NiSnNb₂O₈ (C2/m, #12) (-0.5% (001) biaxial strain) was studied in DFT (PBE), where its magnetization M equals 0.17 Bohr magnetons per atom. Pb2FeTaO6 (Pmm2) (-2% biaxial strain in the (010) plane) was studied in DFT (PBE) (remark: not the ground state), where its d_max from Pb to its first coordination shell equals 2.880 Å and its relative change in the (010) interplanar spacing equals 1.669 %. Within PBE+rVV10L, CoSe (P6₃/mmc, #194) (+1.5% axial strain along [0001] at fixed cross-section) is found to have a density of states within about 0.2 eV of the Fermi energy of 0.949 states/eV per atom. Within DFT (PBEsol), ScBN₂ (P3m1, #156) is found to have a theoretical band-gap energy of 2.13 eV. Hf₂WMo₃N₆ (P3m1, #156) (at a pressure of 4 GPa) was studied in DFT (r2SCAN), where its volume change equals -1.196 %. defect chalcopyrite CdAl₂Te₄ (-1.5% (001) biaxial strain) was studied in RPBE+D3, where its m_e* equals 0.30 m0. Within hybrid DFT (HSE06), cubic RbPbI₃ is found to have a theoretical band-gap energy of 1.86 eV. Ba₂SnRuO₆ (P4/mmm, #123) was studied in r2SCAN+rVV10, where its magnetization M equals 0.22 Bohr magnetons per atom. Within DFT (PBE), SrSeS (Cc, #9) is found to have a theoretical smallest valence-to-conduction band gap at the same k-point of 0.962 eV. Within DFT (PBE), Mg₂Zn₃S₄Se (R3m, #160) is found to have a mean atomic volume of 22.0 Å³ per atom. Within DFT (PBEsol), TaTiRu2Rh2Co2 (Pmmm) (-1.2% biaxial strain in the (001) plane) is found to have a d_max from Ta to its first coordination shell of 2.685 Å and a relative change in the (001) interplanar spacing of 1.318 %. Within HSE06@PBE, a sheet of In4TeSe2S (remark: doubtful) is found to have an ionisation energy of 6.01 eV. Within DFT (PBEsol), L12 HfRh₃ (at a pressure of 10 GPa) (remark: without LO-TO splitting) is found to have a highest-frequency Γ mode without LO–TO splitting of 233 cm-1. hcp Al (P63/mmc) (+4.5% shear strain between [1-100] and [11-20]) was studied in PET-OMAD-S (machine-learned potential), where its min. optical phonon freq. at Γ (imag. as negative) equals 146.5 cm-1. In the lab, SiC (P3m1) shows a volume of 10.33 Å³/atom (diffraction). Within PET-OMat-S (machine-learned potential), 21R-SiC (R3m, #160) is found to have a mean atomic volume of 10.5 Å³ per atom. Within DFT (PBE), AlInB2Sb4 (P-4m2) (+1% biaxial strain in the (110) plane) is found to have a length of lattice vector a of 4.067 Å, a lattice parameter c of 24.62 Å, a mass density of 5.304 g/cm3, a nearest-neighbor distance averaged over all atoms of 2.476 Å, a minimum first-shell distance around In of 2.803 Å and a d_max from In to its first coordination shell of 2.805 Å. Ag₄In (P6̄m2, #187) (+3.6% (0001) biaxial strain) was studied in PBE+D3, where its density of states within about 0.2 eV of the Fermi energy equals 0.260 states/eV per atom. Within PET-OMAD-S (machine-learned potential), TiMoN2 (P-6m2) is found to have a mean atomic volume of 11.1 Å³ per atom. Measurements on unstrained K3ZnH5 (I4/mcm) find a = 7.582, c = 11.167 Å (diffraction). K₃ZnH₅ (I4/mcm, #140) (+1.5% (001) biaxial strain) was studied in DFT (PBEsol), where its length of lattice vector a equals 7.458 Å, its lattice parameter c equals 10.89 Å, its mass density equals 2.059 g/cm3, its nearest-neighbor distance averaged over all atoms equals 2.119 Å, its minimum first-shell distance around H equals 1.644 Å and its d_max from H to its first coordination shell equals 2.740 Å. InAl₃O₆ (Cm, #8) (-0.5% (001) biaxial strain) was studied in HSE06@PBE, where its theoretical smallest valence-to-conduction band gap at the same k-point equals 5.068 eV. CoCu (P6̄m2, #187) (+2.25% biaxial (101̄0) strain at constant perpendicular cell length) was studied in LDA (VWN), where its density of states within about 0.2 eV of the Fermi energy equals 1.147 states/eV per atom, its Fermi-surface average of v_F equals 2.901 10⁵ m/s, its degree of spin polarisation around E_F equals -68.29 % and its largest single-site spin moment (m_max) equals 1.569 μ_B. Pr₂MnTiO₆ (Fm3̄m, #225) was studied in DFT (PBEsol) (remark: not the ground state), where its formation energy from the elements equals -2.91 eV/atom. 1T-HfSe2 (P-3m1) was studied in DFT-LDA, where its mean atomic volume equals 23.2 Å³ per atom. Hf₂Si₃C₅ (R3m, #160) was studied in revTPSS (remark: doubtful), where its hole effective mass m_h* harmonically averaged over directions equals 1.160 m0.